(C2H5N4)(NO3) (Cc): calculated and measured properties

Volume. Experiment gives 10.00 Å³/atom (293 K, diffraction). Calculations give 9.17 Å³/atom with r²SCAN+rVV10.